{"compound": "Si₃Ge₅", "space_group": "Pmm2", "system": "+1.5% (100) biaxial strain", "method": "GFN1-xTB (tight binding)", "mean atomic volume [Å³ per atom]": 23.9}
{"compound": "Li₂Ga₂SeTe₃", "space_group": "Fmm2", "method": "DFT-PBEsol", "D_calc [g/cm³]": 5.239, "mean NN distance [Å]": 2.703, "length of lattice vector a [Å]": 6.546, "b lattice parameter [Å]": 11.12, "c [Å]": 10.72, "mean distance between the lithium site and the 10 closest atoms [Å]": 3.265}
{"compound": "SnCdO2", "space_group": "P4mm", "system": "at 4 GPa", "method": "PBE+D3(BJ)", "mean atomic volume [Å³ per atom]": 15.4}
{"compound": "iron(II) oxide", "space_group": "P4₂/mmc", "method": "MACE-MPA-0 (machine-learned potential)", "remark": "not the ground state; doubtful: it relaxed to a cell whose proportions differ from the given one's by over 8%", "mean atomic volume [Å³ per atom]": 13.3, "observed": "FeO (R-3m): volume 10.07 Å³/atom (8 K, diffraction)"}
{"compound": "tin", "space_group": "Imma", "system": "-3% (001) biaxial strain", "method": "DFT-PBE", "density of electronic states g(E) within roughly 0.2 eV on either side of the Fermi level [states/eV per atom]": 0.461, "average vF [10⁵ m/s]": 12.56, "average in-plane stress (σxx + σyy)/2 (tensile > 0) [GPa]": -3.632}
{"compound": "Mg₂VO₄", "space_group": "Fd-3m", "system": "in the ferromagnetic phase", "method": "DFT-r2SCAN", "near-EF spin polarization [%]": 100, "maximum spin magnetic moment on a single atom [μB]": 1.023}
{"compound": "NaO", "space_group": "P4/mmm", "method": "r2SCAN+rVV10", "remark": "doubtful: it includes the strain energy of another functional's geometry", "relative energy vs. the P-62m polymorph [meV per atom]": 430.9}
{"compound": "PtNi₃GeSi₃", "space_group": "Pm", "method": "BLYP", "mean atomic volume [Å³ per atom]": 14.4}
{"compound": "CoNiGeSi", "space_group": "P2₁", "method": "DFT (LDA)", "mean atomic volume [Å³ per atom]": 11.2}
{"compound": "InGa₅N₆", "space_group": "Cm", "method": "DFT-PBEsol", "length of lattice vector a [Å]": 11.96, "b lattice parameter [Å]": 3.233, "c [Å]": 7.719, "D_calc [g/cm³]": 6.316, "mean NN distance [Å]": 1.958, "β (conventional cell) [degrees]": 105.3}
{"compound": "LaIr3", "space_group": "R-3m", "system": "+1.6% biaxial strain in the (0001) plane, other dimensions held", "method": "DFT-PBE", "remark": "doubtful: the average over energy may be far from the value at the Fermi level itself, and can even change the other way", "density of electronic states g(E) within roughly 0.4 eV on either side of the Fermi level [states/eV per atom]": 0.878}
{"compound": "Fe2Co5Pd3", "space_group": "P3m1", "method": "EAM (force field)", "minimum optical phonon frequency ω_min at the Γ point (imaginary modes negative) [cm-1]": 35.38}
{"compound": "NaLuAl₄", "space_group": "Pm", "system": "with the lattice vectors of NaScAl₄", "method": "DFT-PBEsol", "mean NN distance [Å]": 2.822, "mean distance between the lutetium site and the 14 closest atoms [Å]": 3.159}
{"compound": "Al4InN5", "space_group": "R-3m", "method": "PET-OMat-S (machine-learned potential)", "C44 [GPa]": 144.3, "ν (Hill average)": 0.212, "longitudinal acoustic velocity (polycrystalline average) [km s⁻¹]": 9.014, "vt (polycrystal) [km s⁻¹]": 5.448, "Debye characteristic temperature from elastic data [K]": 852.7}
{"compound": "Ga₆PAs₅", "space_group": "P3m1", "method": "HSE06@PBE", "computed energy gap [eV]": 1.06}
{"compound": "ilmenite-type zinc metastannate", "space_group": "R-3", "system": "(0001) plane strained biaxially by +1.5%, remaining dimensions unchanged", "method": "DFT-PBE", "computed energy gap [eV]": 0.89, "observed": "unstrained ZnSnO3 (R-3): optical gap 3.7 eV (at an unstated temperature, by optical absorption)"}
{"compound": "Al₂Ni", "space_group": "P-3m1", "method": "DFT-PBEsol", "computed energy gap [eV]": 0.00}
{"compound": "Os₃NiSb₃As₅", "space_group": "Pm", "system": "-2% (001) biaxial strain", "method": "DFT-PBE", "longest As–X distance (X = first-shell neighbor) [Å]": 2.655, "strain along the (001) plane normal [%]": 0.982}
{"compound": "Al₃GaSb₂As₂", "space_group": "Fmm2", "method": "RPBE", "harmonic mean of the directional hole effective masses [m0]": 0.129}
{"compound": "Fe6PtNi", "space_group": "P4/mmm", "method": "MACE-MPA-0 (machine-learned potential)", "minimum optical phonon frequency ω_min at the Γ point (imaginary modes negative) [cm-1]": 108.8}
{"compound": "BaSrHf2O6", "space_group": "P4/mmm", "system": "+3% biaxial strain in the (110) plane", "method": "PET-OMAD-S (machine-learned potential)", "total energy per atom referenced to zero strain [meV per atom]": 23.68, "average in-plane stress (σxx + σyy)/2 (tensile > 0) [GPa]": 8.610}
{"compound": "Sn₂CO₂", "system": "atomically thin sheet, +3% in-plane biaxial strain", "method": "HSE06@PBE", "computed direct gap Eg,dir [eV]": 2.071}
{"compound": "YVS6", "system": "sheet, +4.8% biaxial strain in its plane", "method": "r2SCAN+rVV10", "magnetic moment per atom [Bohr magnetons per atom]": 0.08}
{"compound": "TiTaO₄", "space_group": "Cmc2₁", "system": "pressure: 5 GPa", "method": "PET-OMat-S (machine-learned potential)", "mean atomic volume [Å³ per atom]": 11.9}
{"compound": "Sn3N4", "space_group": "I-43d", "method": "vdW-DF2", "average electron effective mass [m0]": 0.15}
{"compound": "MgZnSe₂", "space_group": "P3m1", "method": "DFT-PBE", "longitudinal acoustic velocity (polycrystalline average) [km s⁻¹]": 4.308, "vt (polycrystal) [km s⁻¹]": 2.182, "Debye characteristic temperature from elastic data [K]": 248.1}
{"compound": "MnP-type tungsten phosphide", "space_group": "Pnma", "system": "ε_[100] = -1%, uniaxial", "method": "DFT-PBE", "length of lattice vector a [Å]": 5.697, "b lattice parameter [Å]": 3.275, "c [Å]": 6.276, "D_calc [g/cm³]": 12.19, "mean NN distance [Å]": 2.467, "smallest first-neighbour distance of tungsten [Å]": 2.467, "observed": "WP (MnP-type orthorhombic, Pnma): a = 5.722, b = 3.243, c = 6.211 Å (300 K, Pnma setting, powder X-ray diffraction, on the paper's own axes); unstrained WP (MnP-type, Pnma): density 12.3 g/cm³"}
{"compound": "SnGeSeTe", "space_group": "Pm", "method": "DFT-r2SCAN", "computed energy gap [eV]": 0.74}
{"compound": "SnSi₃C₂Ge₂", "space_group": "P3m1", "method": "MACE-MPA-0 (machine-learned potential)", "bulk modulus [GPa]": 84}
{"compound": "full-Heusler MnFe₂Si", "system": "uniaxial [111] strain of +2%, laterally clamped", "method": "DFT-PBEsol", "mean NN distance [Å]": 2.395, "smallest first-neighbour distance of silicon [Å]": 2.394, "longest Si–X distance (X = first-shell neighbor) [Å]": 2.444}
{"compound": "dicobalt germanide", "space_group": "Pnma", "method": "DFT-PBEsol", "length of lattice vector a [Å]": 4.948, "b lattice parameter [Å]": 3.770, "c [Å]": 7.128, "D_calc [g/cm³]": 9.516, "mean NN distance [Å]": 2.343, "observed": "a = 5.02, b = 3.82, c = 7.26 Å (orthorhombic Co2Si-type, XRD, on the paper's own axes); Co2Ge (hexagonal, P63/mmc): density 8.91 g/cm³"}
{"compound": "CaY", "space_group": "Pm-3m", "system": "uniaxial [110] strain of -3%, laterally clamped", "method": "PET-MAD-S 1.6 (machine-learned potential)", "total energy per atom referenced to zero strain [meV per atom]": 4.862, "uniaxial stress (tension positive) [GPa]": -1.386}